{"formula": "EuAgBi", "sg": "P63/mmc, no. 194", "xc": "HSE06", "computed band gap [eV]": 0.00}
{"formula": "CsLaW2O8", "sg": "C2/c", "xc": "HSE06", "computed band gap [eV]": 5.28}
{"formula": "Ga2BiAs", "sg": "R3m", "xc": "HSE06", "computed band gap [eV]": 0.00}
{"formula": "Ba2Ge2Bi", "sg": "Cmmm", "xc": "r²SCAN+rVV10", "computed band gap [eV]": 0.00}
{"formula": "Rb3Be2F8", "sg": "R-3m", "xc": "HSE06", "computed band gap [eV]": 0.00}
{"formula": "BiCrTiO6", "sg": "P42nm, no. 102", "xc": "HSE06", "computed band gap [eV]": 2.00}
{"formula": "ZnHfCl6", "sg": "P-31c", "xc": "HSE06", "computed band gap [eV]": 5.11}
{"formula": "LaWN3", "sg": "Ama2", "experiment": "LaWN3 (R3c): band gap 1.2 eV (powder)", "xc": "HSE06", "computed band gap [eV]": 2.32}